Calculated properties

r2SCAN+U predicts that Ni6O7 [P-1] has a ρ of 6.23 g/cc, a formation energy with respect to competing phases of 73 meV atom⁻¹ and a DOS at the Fermi level of 0.29 per eV per atom.

HSE06 predicts that La2MoO6 [P-3] has a calculated Eg of 3.42 eV. In the lab, La2MoO6 (I-42m) shows a band gap of 3.65 eV (powder, absorption edge from reflection spectrum).

r2SCAN+rVV10 predicts that RuIrTeO6 [P42nm] has a ΔEf of -1.01 eV/atom.

PBEsol predicts that Ca2CoPd2Si [C2/m] has a volume of 16.7 Å³ per atom.

r2SCAN predicts that YMn3Cu2 [P6/mmm] has a modulus of rigidity of 44 GPa and a Young's modulus E of 113 GPa.

r2SCAN+U+rVV10 predicts that CuFeGaRhO5 [P3m1] has a ΔEf of -1.39 eV/atom.

r2SCAN gives the (211) surface plane of cubic perovskite CaCoH3 an IP of 3.70 eV.

r2SCAN gives Ti2S [Pnnm] a ΔEf of -1.21 eV/atom.

r2SCAN+U gives Cs2LiCu3F12 [R-3m] a volume of 14.4 Å³ per atom.

r2SCAN predicts that TaRh3Si [Pnma] has a ρ of 12.26 g/cc, a formation energy with respect to competing phases of 15 meV atom⁻¹, an E_coh of 6.54 eV/atom and a DOS at the Fermi level of 0.35 per eV per atom.

r2SCAN gives the (110) surface plane of Ir2WO6 [Pna21] a γ_surf of 1.80 J/m².

r2SCAN predicts that Zr2RuO6 [P21/c] has a ρ of 6.07 g/cc, a formation energy with respect to competing phases of 102 meV atom⁻¹ and an E_coh of 6.65 eV/atom.

r2SCAN gives NaMoSi2O6 [P-1] a total magnetic moment per atom of 0.00 μB/atom.

r2SCAN+rVV10 gives Mg3SbO [Pm-3m] a ρ of 4.16 g/cc, an E_coh of 3.38 eV/atom and a DOS at the Fermi level of 0.216 per eV per atom.

r2SCAN+rVV10 gives ZnSeF6 [P-1] a ρ of 3.84 g/cc, a formation energy with respect to competing phases of 28 meV atom⁻¹ and an E_coh of 3.31 eV/atom.

r2SCAN+U gives Cs5Fe3O6 [P212121] a maximum local magnetic moment of 3.68 μ_B, a magnetization of 0.11 T and an energy gain of the FM state over the most stable alternative spin configuration of -183 meV per magnetic atom.

r2SCAN+rVV10 predicts that SrGa2BiAs [R-3m] has a total magnetic moment per atom of 0.00 μB/atom.

r2SCAN+rVV10 gives BiNbSb2Te6 [P-3m1] (remark: the magnetic order is undecided) a maximum local magnetic moment of 1.16 μ_B, a magnetization of 0.06 T, a magnitude of the spin polarization at the Fermi level of 18 % and an energy gain of the FM state over the most stable alternative spin configuration of 0.0 meV per magnetic atom.

r2SCAN+rVV10 gives NiGa2Sb3 [P4/mmm] a volume of 21.6 Å³ per atom.

r2SCAN gives CaZn2O3 [P3m1] (remark: the magnetic order is undecided) a maximum local magnetic moment of 0.20 μ_B, a magnetization of 0.01 T, a magnitude of the spin polarization at the Fermi level of 71 % and an energy gain of the FM state over the most stable alternative spin configuration of 4 meV per magnetic atom.

r2SCAN predicts that TaMo2N3 [P3m1] has a volume of 10.3 Å³ per atom.

HSE06 predicts that Ni2Mo3O8 [P63mc] has a total magnetic moment per atom of 0.31 μB/atom.

r2SCAN gives MnIrAl [P4/mmm] a bulk modulus B of 158 GPa.

r2SCAN gives ScRh3O6 [Pc] a ΔEf of -1.61 eV/atom.